Computed values

beta-trisilicon tetranitride(0001) (P6_3/m), 4.4 Å film | PET-MAD-S 1.6 (machine-learned potential) | surface energy 3.1 J/m²; vs lab value: Si3N4 (phase not stated): mean surface energy 1.8 J/m² (powder, clean, not oxidised)
ordered RuGe0.5Si0.5 (P2_1) | PET-MAD-S 1.6+D3(BJ) (machine-learned potential) (remark: without LO-TO splitting) | highest zone-center phonon 403 cm⁻¹
rhodium sesquioxide(0001) (R-3c), 4.7 Å film | MACE-MPA-0 (machine-learned potential) | surface energy 0.8 J/m²
CdI2-type magnesium diiodide | PBE+D3(BJ) | lattice constant a 4.121 Å | lattice constant c 6.826 Å | density 4.600 g/cm³ | mean distance to the nearest neighbour 2.910 Å | mean distance from I to its 3 nearest neighbours 2.910 Å; vs lab value: a = 4.14 Å (CdI2 type), density 4.43 g/cm³ (298 K)
LiNbO3-type magnesium metasilicate | PBE0 | calculated widest gap near the Fermi level 8.282 eV | calculated gap between filled and empty levels 8.282 eV; vs lab value: MgSiO3 (enstatite, Pbca): band gap 8.8 eV (300 K, normal-incidence specular reflectance)
ordered In0.5Ga0.5P (Cm), P-site Se (site 2 of 6), 1 in 18 | PBEsol+D3 (remark: doubtful: it includes the strain energy of another functional's geometry) | substitution energy 0.5 eV
ordered HfMo0.5W0.5O5 (Cm) | MACE-MPA-0 (machine-learned potential) | volume 15 Å³ per atom
SSeW (R3m), sheet, 3 layers | PBE | calculated band gap 0.5 eV; vs lab value: SSeW (R3m): optical gap 1.84 eV (film, 1 layer, photoluminescence band centre)
ferroelectric LN | PBE | bulk modulus 101 GPa; vs lab value: bulk modulus 112 GPa
hcp nickel(10-10), 8.5 Å film | PBEsol | work function 5.1 eV; vs lab value: Ni (Fm-3m): work function 5.2 eV
orthorhombic silicon(IV) sulfide, S-site P, 1 in 24 | PBE+D3(BJ) | net spin moment of the cell 1 μB | largest spin moment on one atom 0.313 μB
Rb4B4Se5S7 (P1) | PW91 (remark: doubtful: it includes the strain energy of another functional's geometry) | formation energy -0.7 eV per atom
SnTe2Zn (R3m) | PBE+D3(BJ) | lowest optical phonon at the zone centre (negative if imaginary) 30.50 cm⁻¹
Co2Pd (P-3m1), Ni substituting for Co, 1 in 18 | LDA | lattice constant a 2.563 Å | lattice constant c 6.148 Å | mean distance from the doped site to its 12 nearest neighbours 2.533 Å | change in volume per atom -0.033 %
MgO3Zn2(11-20) (P3m1), 4.9 Å film | r2SCAN+D3(BJ)-ATM | ionization energy 5.8 eV
ordered PbSi1.5Ge2.5 (Imm2) | LDA | density of states within about 0.4 eV of the Fermi level 0.063 states/eV per atom
ordered In0.5Ga0.5Se0.5Te0.5 (P3m1) | LDA | formation energy -0.4 eV per atom
ClLiNY (R3m) | MACE-MPA-0 (machine-learned potential) | formation energy -1.6 eV per atom
stishovite (SiO2) (P42/mnm) | PBE+D3(BJ) (remark: doubtful: it includes the strain energy of another functional's geometry) | formation energy -2.7 eV per atom; vs lab value: formation enthalpy -874.4 kJ/mol (stishovite, 298 K)
CMoTi(11-20) (P3m1), 6.0 Å film | r2SCAN+rVV10 | density of states within about 0.2 eV of the Fermi level 0.806 states/eV per atom
BCo2PW2(010) (Pmn2_1), 5.8 Å film | MACE-MPA-0 (machine-learned potential) | surface energy 2.6 J/m²
full-Heusler AlFe2Ta, Fe-site Mn, 1 in 16 | PBEsol | substitution energy 0.5 eV
Pt3SeS5 (R3), sheet, 1 layer | PBE+D3(BJ) | cleavage energy 0.6 J/m²
IrSn2 (Fm-3m), Sn-site Cd, 1 in 16 | PBEsol (remark: doubtful) | substitution energy 0.6 eV
boron nitride (P-6m2), sheet, 3 layers | r2SCAN+rVV10 | electron affinity 1.0 eV; vs lab value: BN (cubic, F-43m): electron affinity -0.3 eV
aluminium monoselenide (C2/m) | rVV10 | highest zone-centre vibration of the computed cell 443.6 cm⁻¹
HfMoSe3Te (P3m1), neutral Se-on-Hf antisite defect, 24-atom cell | rev-vdW-DF2 | density of states within about 0.4 eV of the Fermi level 0.285 states/eV per atom
tetragonal iron hemiboride | PBE | density of states within about 0.2 eV of the Fermi level 0.783 states/eV per atom | spin polarisation near the Fermi level -15.12 % | largest spin moment on one atom 1.827 μB; vs lab value: ordered moment 1.9 μB (tetragonal CuAl2-type, for Fe)
ordered Mg0.25Zn0.75O (P3m1), Mg-site Li, 1 in 4 | MACE-MPA-0 (machine-learned potential) | substitution energy 2.1 eV
Y2InN3 (P-3m1), neutral Y-on-In antisite, 24-atom cell, from the pure elements | WC (remark: doubtful: it includes the strain energy of another functional's geometry) | formation energy -3.9 eV
ordered Sn0.5Ge0.5(11-20) (R-3m), 4.4 Å film, hydrogen-capped | PBE | calculated smallest direct gap 1.609 eV
K6O7Si2 (P2_1/c), O-site N (site 3 of 4), 1 in 14 | r2SCAN0 (remark: doubtful) | calculated widest gap near the Fermi level 3.839 eV